DFT results

| Formula | Symmetry | System | Method | Result | expt. |
|---|---|---|---|---|---|
| HfTiCN(110) | P4/mmm, tetragonal | 9.0 Å thick film | PBEsol | WF 3.33 eV | - |
| wurtzite GaN(101̄0) | - | 11.0 Å thick film | LDA | electron affinity (EA) 4.22 eV | electron affinity = 4.06 eV ((10-10) face, scanning tunnelling spectroscopy in vacuum) |